Computed values

Ti2WAl (Fm-3m) was studied in r2SCAN (remark: doubtful: the average over energy may be far from the value at the Fermi level itself, and can even change the other way), where its density of states N(E) averaged over approximately EF ± 0.4 eV equals 0.617 states/eV per atom. Within r2SCAN+SOC, a neutral Pu vacancy in PuH2 (Fm-3m) (24-atom cell) (remark: not the ground state) is found to have a density of states N(E) averaged over approximately EF ± 0.4 eV of 0.544 states/eV per atom, a total spin magnetic moment of the cell of 36.86 μB, a largest single-site spin moment (m_max) of 5.154 μB and a maximum absolute local orbital moment of 1.368 μB. Within r2SCAN, PdSnZr (Pnma) (remark: doubtful: it includes the strain energy of another functional's geometry) is found to have an E_f of -0.70 eV atom⁻¹. Within PBEsol, Ge4LaSr (I-4m2) is found to have an atomic volume of 24.0 Å3/atom. Mg2NiAg (Fm-3m) was studied in r2SCAN+rVV10, where its density of states N(E) averaged over approximately EF ± 0.4 eV equals 0.406 states/eV per atom. AsGa3NP (Imm2) was studied in SevenNet-0 (machine-learned potential), where its atomic volume equals 18.5 Å3/atom. Within HSE06, the Ag2Pd(001) surface (I4/mmm) (film thickness 5.9 Å) is found to have a work function φ of 4.12 eV. Al_Co in CoGa2Ir (P4/mmm) (1/8 substitution) was studied in PBEsol, where its substitution energy equals 1.44 eV. Within r2SCAN+rVV10, the (010) surface of VPd5 (Cmmm) (22.8 Å film) is found to have a work function φ of 4.83 eV. Within r2SCAN+rVV10, NbNi3 (P63/mmc) is found to have a computed band-gap energy of 0.00 eV. Within PET-OMat-S (machine-learned potential), Hf_V^{×} in CoHf2V3 (R-3m) (24-atom supercell, referenced to the pure elements) is found to have a formation energy of 0.89 eV. BaHfSe3 (Cmcm) was studied in MACE-MPA-0 (machine-learned potential), where its wavenumber of the lowest-lying optical phonon at the Brillouin zone centre (negative if imaginary) equals 23.57 cm-1. Within SOGGA, the (110) surface of Ba2MgSeO6 (Fm-3m) (8.4 Å film) is found to have a CBM depth below vacuum of 4.17 eV. Within HSE12s, a (110) film of BiTe4Tl5 (film thickness ~9 Å, plane indexed on the ordered lattice, Rb replacing the outermost Tl atoms) is found to have an ionization potential (IP) of 4.00 eV. Within r2SCAN, LaOS (Cmce) (remark: doubtful) is found to have a hole effective mass (harmonic mean over directions) of 0.907 m0. Within TM, a sheet of TiTe2 (P63mc) (1 layer) is found to have a work function φ of 4.84 eV. Measurements on TiTe2 (1T-CdI2 type, P-3m1) find a work function of 5.5 eV ((001) face, very-low-energy electron diffraction). Within PBEsol, Cd_In in Br6InSnV (P312) (1/6 substitution) is found to have a total spin magnetic moment of the cell of 13 μB and a largest single-site spin moment (m_max) of 2.068 μB. In_Si in PdSiTi (Pnma) (1/8 substitution) was studied in LDA (remark: doubtful: it includes the strain energy of another functional's geometry), where its substitution energy equals 2.23 eV. The (010) surface of Sr2ZrO4 (Pbam) (5.1 Å film) was studied in HSE06, where its computed direct gap Eg,dir equals 4.111 eV. P_N in FeNTi3 (Cmcm) (1/6 substitution) was studied in PBEsol, where its density of states N(E) averaged over approximately EF ± 0.4 eV equals 0.727 states/eV per atom. Within r2SCAN, NbVNi6 (P-6m2) is found to have an atomic volume of 11.5 Å3/atom. Cd2NbO7Ta (Cm) was studied in WC, where its atomic volume equals 15.4 Å3/atom. Within PBEsol, the CdSeTe2Zn2(100) surface (I-4m2) (film thickness 10.7 Å) is found to have a computed direct gap Eg,dir of 1.253 eV. Within r2SCAN+SOC, the CuPt3(110) surface (P4/mmm) (film thickness 5.8 Å) is found to have a work function φ of 5.39 eV. Within HSE12, the MgS2Zn(11-20) surface (P3m1) (film thickness 5.8 Å) is found to have an ionization potential (IP) of 7.11 eV. SnV2S6 (C2/m) was studied in MGGAC, where its density of states N(E) averaged over approximately EF ± 0.4 eV equals 0.315 states/eV per atom, its spin polarization ratio near the Fermi energy equals 79.54 % and its largest single-site spin moment (m_max) equals 1.183 μB. the Fe2MnNi(100) surface (I4/mmm) (film thickness 6.9 Å) was studied in PBEsol (remark: doubtful), where its magnetization M equals 1.30 μ_B/atom. A (110) film of Au4CaSc (ca. 10 Å thick, outermost gold exchanged for silver) was studied in PBEsol, where its density of states N(E) averaged over approximately EF ± 0.2 eV equals 0.620 states/eV per atom. Within PBEsol, Fe6CoPt (Pmmm) is found to have an a-axis lattice constant of 2.858 Å, a unit-cell parameter b of 4.084 Å and a lattice constant c of 8.104 Å. Within HSE06, Ga_Al^{×} in AlGaMg6 (P4/mmm) (64-atom supercell, referenced to the pure elements) (remark: doubtful: it includes the strain energy of another functional's geometry) is found to have a formation energy of -0.35 eV. N_O in ilmenite CdO3Sn (1/24 substitution) was studied in r2SCAN, where its substitution energy equals 4.80 eV. Pb_Sb in As2BaSb (C2/m) (1/8 substitution) was studied in HSEsol, where its density of states N(E) averaged over approximately EF ± 0.4 eV equals 0.115 states/eV per atom.